With GGA-PBEsol, we obtain for SiSn in P63mc (+1% biaxial strain in the (0001) plane) (remark: without LO-TO splitting) an ω_max(Γ) of 343 cm^-1. With SevenNet-0 (machine-learned potential), we obtain for CsO8S2Sc in P-3m1 (remark: without LO-TO splitting) an ω_max(Γ) of 1203 cm^-1. With GGA-PBEsol, we obtain for AsBi3Nb3Ta in Pmm2 (remark: without LO-TO splitting) an ω_max(Γ) of 239 cm^-1. Calculations on MgRh3In2 in P-3m1 with MACE-MPA-0 (machine-learned potential) (remark: without LO-TO splitting) yield an ω_max(Γ) of 250 cm^-1. With BEEF-vdW, we obtain for FLiSSr in P4/nmm (remark: without LO-TO splitting) an ω_max(Γ) of 465 cm^-1. Calculations on Br4K2Te in I4/mmm with r²SCAN (remark: without LO-TO splitting) yield an ω_max(Γ) of 160 cm^-1. With GGA-PBEsol, we obtain for PbTe in P63/mmc (+1.6% uniaxial deformation along [11-20]) (remark: without LO-TO splitting) an ω_max(Γ) of 107 cm^-1. Measurements on unstrained PbTe (rock salt, Fm-3m) find a highest zone-centre phonon of 18 cm⁻¹ (5 K, optical spectroscopy). Calculations on BaBiHMg in P3m1 with MACE-MPA-0 (machine-learned potential) (remark: without LO-TO splitting) yield an ω_max(Γ) of 986 cm^-1. Calculations on Li3S3TaTe in R3m with r²SCAN (remark: without LO-TO splitting) yield an ω_max(Γ) of 454 cm^-1. With PET-OMat-S (machine-learned potential), we obtain for WNb2AlC2 in P3m1 (remark: without LO-TO splitting) an ω_max(Γ) of 636 cm^-1. With PET-MAD-S 1.6 (machine-learned potential), we obtain for Al3BiP2 in P-4m2 (remark: without LO-TO splitting) an ω_max(Γ) of 445 cm^-1. With MACE-MPA-0 (machine-learned potential), we obtain for HHf3Sn in Pm-3m (remark: without LO-TO splitting) an ω_max(Γ) of 877 cm^-1.